[DFT-r2SCAN] TaW₂B₆ in R3̄m, rhombohedral, uniaxially strained by -0.5% along [112̄0]: minimum optical phonon frequency ω_min at the Γ point (imaginary modes negative) = 97.41 1/cm
[DFT-r2SCAN] ZnCd₃Te₄ in I4̄2m, tetragonal: calculated density = 5.666 g/cc, ⟨d_NN⟩ = 2.726 Å, lattice parameter along the a axis = 6.448 Å, unit-cell edge length c = 12.87 Å, ⟨d⟩ from the Zn site to its 4 NNs = 2.660 Å
[DFT-PBEsol] InAl3P3As in P3m1: calculated lowest direct bandgap = 1.537 eV
[LDA+SOC] MnRh₂Ga in Fm3̄m, cubic, uniaxially strained by +1.5% along [001]: net magnetic moment μ = 1.02 Bohr magnetons per atom
[WC] Cd2Ge2AsP3 in C2: volume = 22.8 Å^3/atom
[r2SCAN+D3(BJ)-ATM] CsRbLi₂Hg₂Se₄ in Cmm2, orthorhombic (remark: doubtful): direction-averaged hole mass m_h (harmonic mean) = 1.363 m_e
[DFT-r2SCAN] MgCdZn₃Te₅ in R3m, rhombohedral (remark: doubtful): κ_L,c(300 K) = 3.825 W/m·K
[DFT-r2SCAN] In₃GaAs₃Sb in Pm, monoclinic (remark: without LO-TO splitting): top zone-centre optical mode = 224 1/cm
[DFT-r2SCAN] Li₂BeSnSe₄ in I4̄, tetragonal: minimum optical phonon frequency ω_min at the Γ point (imaginary modes negative) = 77.47 1/cm, ⟨ε_∞⟩ = 5.523, static refractive index n(0) averaged over directions = 2.350, optical anisotropy Δn (n_e − n_o) = 0.106
[r2SCAN+rVV10] HgBr2 in P3m1, on the lattice of CdBr2: minimum optical phonon frequency ω_min at the Γ point (imaginary modes negative) = 12.83 1/cm
[SevenNet-l3i5 (machine-learned potential)] HfCoGe₂Si₂ in R3m, rhombohedral: G_VRH = 38.42 GPa, E_Hill = 105.0 GPa, C11 = 158.9 GPa, C12 = 111.5 GPa, C13 = 105.3 GPa, C33 = 225.9 GPa
[Hartree-Fock] LiScNiSi in F4̄3m, cubic, +2.4% biaxial strain parallel to (001), zero out-of-plane strain: calculated lowest direct bandgap = 3.841 eV
[PBEsol+DMFT] MnCo in Pm3̄m, cubic, (110)-plane biaxial strain: +2.4%: highest long-lived on-site d-electron moment in the paramagnetic (PM) phase = 3.316 μ_B, largest instantaneous d-electron local moment = 3.529 μ_B
[SevenNet-0+D3(BJ) (machine-learned potential)] LaLuO₃ in P6₃/mmc, hexagonal: bulk modulus B_0 = 140 GPa
[AM05] BaSrSe2O8 in R-3: volume = 16.0 Å^3/atom
[PET-OMAD-S (machine-learned potential)] CaMgAl₄ in F4̄3m, cubic: minimum optical phonon frequency ω_min at the Γ point (imaginary modes negative) = 111.4 1/cm
[DFT-PBEsol] Pt3AuZn4 in P4/mmm: density of states N(E) averaged over approximately E_F ± 0.2 eV = 0.249 states/eV per atom
[DFT-PBEsol] AlBN₂ in P3m1, trigonal, at 2.5 GPa (remark: without LO-TO splitting): top zone-centre optical mode = 1027 1/cm
[PET-OMat-S (machine-learned potential)] LiAg₂SbS₄ in I4̄, tetragonal, uniaxially strained by -1% along [110]: minimum optical phonon frequency ω_min at the Γ point (imaginary modes negative) = 29.84 1/cm
[DFT-PBEsol] wurtzite ZnSe in P63mc, +2% biaxial strain in the (11-20) plane: calculated lowest direct bandgap = 1.032 eV; vs lab value: unstrained ZnSe (wurtzite, P63mc): band gap 2.8 eV
[HSE06+D3(BJ)] In₄SeS₃ in Cm, monoclinic: minimum optical phonon frequency ω_min at the Γ point (imaginary modes negative) = 46.83 1/cm
[optB86b-vdW] Y₂LuAlO in P4/mmm, tetragonal: density of states N(E) averaged over approximately E_F ± 0.2 eV = 0.597 states/eV per atom
[HISS] In₂Ga₂AsSbP₂ in Pm, monoclinic: direction-averaged hole mass m_h (harmonic mean) = 0.191 m_e, mixing energy relative to In₂Ga₂AsSb₃ and In₂Ga₂AsP₃ in the Pm structure = 10.69 meV/atom
[DFT-r2SCAN] HfZrO₄ in I4̄m2, tetragonal, at 2.5 GPa: lattice parameter along the a axis = 3.984 Å, unit-cell edge length c = 10.53 Å, calculated density = 6.634 g/cc, ⟨d_NN⟩ = 2.054 Å, shortest center-to-vertex distance in the Hf coordination polyhedron = 2.048 Å, d_max from Hf to its first coordination shell = 2.108 Å
[SevenNet-0 (machine-learned potential)] L12 ZrAl₃, at 12 GPa: volume = 15.7 Å^3/atom; vs lab value: ZrAl3 (I4/mmm) at ambient pressure: volume 17.26 Å³/atom (diffraction)
[DFT-r2SCAN] Zn₅S₂SeTe₂ in R3m, rhombohedral: calculated lowest direct bandgap = 0.854 eV
[DFT (LDA)] Cs₄Sr₄P₂BiAs in I4mm, tetragonal: electron effective mass m* = 0.20 m_e
[DFT-PBEsol] BiGaO₂S in P4mm, tetragonal: calculated lowest direct bandgap = 2.200 eV
[HISS+SOC] BaHBrCl in Pm, monoclinic, at 1 GPa: calculated electronic band gap = 6.87 eV
[DFT-r2SCAN] BaCaAuGa in R3m, rhombohedral: electron-phonon resistivity at 300 K = 59.9 μΩ-cm
[DFT-PBEsol] AgGaSn2 in P4/mmm: density of states N(E) averaged over approximately E_F ± 0.2 eV = 0.395 states/eV per atom, Fermi velocity averaged over the Fermi surface = 9.188 10⁵ m/s, orientationally averaged unscreened plasma frequency = 8.120 eV, ab-plane unscreened plasma frequency = 8.963 eV, intraband plasma energy for polarisation parallel to the c axis = 6.092 eV, ⟨ρλ⟩ (orientational average) = 9.310 10⁻¹⁶ Ω m²
[rMGGAC] Cs₂HgTe₂ in I4/mmm, tetragonal: electron effective mass m* = 0.49 m_e